DFT results

Ti-Rh-Co-Cd compound TiRhCoCd [F-43m, No. 216] by PBEsol → density of states N(E) averaged over approximately E<sub>F</sub> ± 0.2 eV 0.295 states/eV per atom, average band velocity magnitude at E<sub>F</sub> 3.400 10⁵ m/s, G<sub>VRH</sub> 61.31 GPa, E<sub>Hill</sub> 166.0 GPa, elastic constant C<sub>11</sub> 248.9 GPa, elastic constant C<sub>12</sub> 159.8 GPa
fluorite-type SiO2 [Fm-3m] by ωB97X → calculated smallest direct gap 8.992 eV; vs experiment: SiO2 (P42/mnm): optical gap = 8.75 eV (single crystal, 290 K, optical absorption threshold)
Sn<sub>2</sub>GeS<sub>6</sub> [R-3, No. 148] by rev-vdW-DF2 → heat of formation -0.44 eV atom⁻¹
Ni-Ag-In-Bi compound Ni<sub>2</sub>Ag<sub>2</sub>In<sub>5</sub>Bi [P3m1, No. 156], at 0.5 GPa by PBEsol → density of states N(E) averaged over approximately E<sub>F</sub> ± 0.2 eV 0.468 states/eV per atom
Nb-Mo compound Nb<sub>3</sub>Mo<sub>13</sub> [Amm2, No. 38], -2.4% biaxial strain in the (001) plane by PBEsol → density of states N(E) averaged over approximately E<sub>F</sub> ± 0.4 eV 0.555 states/eV per atom, strain energy 23.58 meV atom⁻¹, mean in-plane normal stress in the tension-positive convention -10.75 GPa
Sc<sub>5</sub>SiS<sub>4</sub> [I4/m, No. 87] by PBEsol → lowest zone-centre optic mode frequency (negative when imaginary) 138.3 cm^-1
Ta2PtAl3 [R-3m] by HSE06 → density of states N(E) averaged over approximately E<sub>F</sub> ± 0.2 eV 0.341 states/eV per atom
SrPbMgH6 [P3m1], +2.4% shear strain between [0001] and [1-100] by HSE06+BSE → reflectance R at λ = 589 nm 25.85 %, n at 589 nm 3.069